* InGaAsSb (R3m, no. 160), +1% biaxial strain in the (0001) plane: LDA ε_zz (z normal to the (0001) plane) -0.611 %
* CaMgSi (Pnma, no. 62), +2.4% uniaxial strain along [001], other dimensions held: PBE min. optical phonon freq. at Γ (imag. as negative) 118.5 cm⁻¹
* mackinawite (FeS) (P4/nmm): r²SCAN+rVV10 electronic DOS in a window of about ±0.2 eV centered on the Fermi energy 0.451 states/eV per atom, Fermi-surface average of v_F 3.590 10⁵ m/s, isotropic shear modulus μ (Hill approximation) 33.44 GPa, Young's modulus E in the Hill approximation 84.19 GPa, single-crystal elastic constant C11 174.2 GPa, single-crystal elastic constant C12 116.2 GPa
* InGaZnO₄ (R3m, no. 160), +0.8% biaxial strain in the (0001) plane: PET-OMat-S+D3(BJ) (machine-learned potential) volume per atom 12.1 Å3/atom
* beta-Ga2O3 (C2/m), +4.5% biaxial strain in the (001) plane: MACE-MPA-0+D3(BJ) (machine-learned potential) volume per atom 11.4 Å3/atom; vs experimental value: unstrained Ga2O3 (C2/m): volume = 10.44 Å³/atom (273 K, diffraction)
* MgMnF₄ (Cmmm, no. 65), +1% uniaxial strain along [010]: PET-OMat-S (machine-learned potential) volume per atom 12.7 Å3/atom
* LiO (P4₂/mmc, no. 131): PBEsol theoretical density 1.828 g/cm³, average nearest-neighbor distance 1.905 Å, a-axis lattice constant 3.284 Å, unit cell dimension c 3.864 Å, average distance from the Li site to its 4 nearest neighbors 1.905 Å; vs experimental value: LiO (P63/mmc): density = 2.26 g/cm³
* Ta₃WO₈ (Cmmm, no. 65): LAK electronic DOS in a window of about ±0.4 eV centered on the Fermi energy 0.383 states/eV per atom
* MnP-type FeP (Pnma), +2% biaxial strain in the (010) plane: WC magnetization M 0.00 μ_B/atom
* MnPtAs (P6̄2m, no. 189), spins ferromagnetic: PBE electronic DOS in a window of about ±0.4 eV centered on the Fermi energy 0.532 states/eV per atom, near-E_F spin polarization 0.60 %, highest spin moment of any atom 3.750 μB
* zinc-blende Si₀.₅Ge₀.₅: revTPSS total energy with respect to the P3m1 structure 7.80 meV/atom
* Ni₅S₈ (C2/m, no. 12), +2% biaxial strain in the (001) plane, other dimensions held: PBE average nearest-neighbor distance 2.278 Å, minimum first-shell distance around Ni 2.220 Å, largest Ni–ligand distance in the first coordination shell 2.704 Å